First-principles data

crystal; space group; case; experiment; theory; remark; result
wurtzite indium phosphide; P63mc; -; InP (F-43m): volume = 25.27 Å³/atom (diffraction); MACE-MPA-0+D3(BJ) (machine-learned potential); -; volume 26 Å³/atom
TaSeS; Cm; -; TaSeS (phase not stated): band gap = 0 eV (a metal, no gap); rVV10; -; calculated band gap 0.0 eV
LaTaO4 (lanthanum tantalate); P2/c; -; -; PBEsol; -; formation energy -3.3 eV/atom
VZnAl2; I-4m2; -; -; vdW-DF; -; density of states within about 0.4 eV of the Fermi level 0.597 states/eV per atom
Ca2Sn2AsP; P4mm; -; -; PET-OMAD-S (machine-learned potential); -; volume 26 Å³/atom
Ca2Cu2BiSb; P-4m2; 1 + 1 superlattice; -; WC; -; density of states within about 0.4 eV of the Fermi level 0.088 states/eV per atom
CuAgAl2O4; R-3m; 1:1 superlattice; -; RPA@r2SCAN; -; formation energy -2.3 eV/atom
Co2Cu3Pd3; Pmmn; 2:2 superlattice; -; r2SCAN; -; "spin polarisation near the Fermi level -48.21 %; largest spin moment on one atom 2.179 μB"
Ti2ZnN MAX phase; -; -; -; r2SCAN; -; volume 13 Å³/atom
AgAuCu4; Amm2; 1:1 superlattice; -; MACE-MPA-0 (machine-learned potential); -; elastic Debye temperature 255.0 K
YNiPtB2C; Cmmm; 2:2 superlattice; -; HISS+SOC; -; calculated band gap 0.0 eV
Heusler FeCo2Ga; -; -; -; SCAN; -; "density of states within about 0.4 eV of the Fermi level 0.465 states/eV per atom; spin polarisation near the Fermi level -14.67 %; largest spin moment on one atom 2.895 μB"
Ga4P2SbAs; Cm; 1:1 superlattice; -; GFN1-xTB (tight binding); -; "transverse speed of sound in a polycrystal 2.614 km/s; elastic Debye temperature 299.6 K"
Hf2ZrTiN2; Pm; 1 + 1 superlattice; -; SevenNet-l3i5 (machine-learned potential); -; bulk modulus 173 GPa
La2CoPdGe4Si2; P4mm; 2 + 2 superlattice; -; HSE06; -; calculated band gap 0.0 eV
Ti2CrCo; P4/mmm; -; -; HSE06; -; calculated band gap 0.0 eV
CsRb2Au3As2; R-3m; -; -; HSE06; -; volume 32 Å³/atom
Mg2Cd2Hg2S4TeSe; Cm; 1:1 superlattice; -; PET-OMat-S (machine-learned potential); -; formation energy -0.6 eV/atom
TiCu5; Cmmm; -; -; PBEsol; -; formation energy 0.0 eV/atom
ScCo2Al2; I4/mmm; -; -; r2SCAN; -; formation energy -0.2 eV/atom
MnSeTe; -; free-standing 2D crystal; -; PET-OMat-S (machine-learned potential); doubtful: it includes the strain energy of another functional's geometry; formation energy -0.4 eV/atom
Sr2Ni2Cu2SiGe; P3m1; 2:2 superlattice; -; AM05; doubtful: differences from other cells or methods may come from unequal k-meshes, smearings or other settings; density of states within about 0.4 eV of the Fermi level 0.488 states/eV per atom
LaCoInGaBi; Pmm2; 2:2 superlattice; -; r2SCAN; -; volume 24 Å³/atom
MnFePt2Ni4; P-4m2; 2:2 superlattice; -; PBEsol; -; "density of states within about 0.4 eV of the Fermi level 1.302 states/eV per atom; spin polarisation near the Fermi level -1.50 %; largest spin moment on one atom 2.964 μB"
BaCa2Zn2Cd2; R-3m; -; -; rev-vdW-DF2; -; density of states within about 0.4 eV of the Fermi level 0.766 states/eV per atom
Hf2Rh3; I4/mmm; -; -; PBEsol; -; volume 16 Å³/atom
AgCuGa2Se2Te2; C2; -; -; PBEsol; -; volume 26 Å³/atom
MgSnSbAs; Cc; -; -; PBEsol; -; volume 31 Å³/atom
HfSSe; -; sheet, two layers, parallel, Se over S; -; PET-OMat-S+D3(BJ) (machine-learned potential); -; binding energy of the two layers 0.246 J/m²
w-aluminum nitride; -; -; -; LDA; -; hole mass (harmonic mean over directions) 0.705 m_e
K6OSeS; P3m1; 1:1 superlattice; -; HSE06; -; calculated band gap 2.9 eV
Ti4GaCuZn6; P2/c; 2:2 superlattice; -; r2SCAN; -; magnetic moment 0.4 μB/atom